First-principles data

Compound, Space group, Method, Shear modulus (Hill average) [GPa], Young's modulus (Hill average) [GPa], Poisson's ratio (Hill average), Longitudinal speed of sound in a polycrystal [km/s], Transverse speed of sound in a polycrystal [km/s], Elastic Debye temperature [K], measured
barium stannate, Cmcm, PET-OMAD-S (machine-learned potential), 63.45, 162.6, 0.281, 5.467, 3.015, 410.5, "BaSnO3 (Pm-3m): shear modulus 99.9 GPa (ceramic, 298 K, 95% dense), Poisson's ratio 0.221 (polycrystal, 95% dense, ultrasonic pulse-echo), Debye temperature 522 K (polycrystal, 95% dense, from elastic constants, ultrasonic pulse-echo sound speeds); BaSnO3 (cubic, Pm-3m): Young's modulus 244 GPa (ceramic, 298 K, about 95% dense), longitudinal speed of sound 6373 m/s (ceramic, ultrasonic pulse-echo), transverse speed of sound 3333 m/s (single crystal, 298 K, flux-grown)"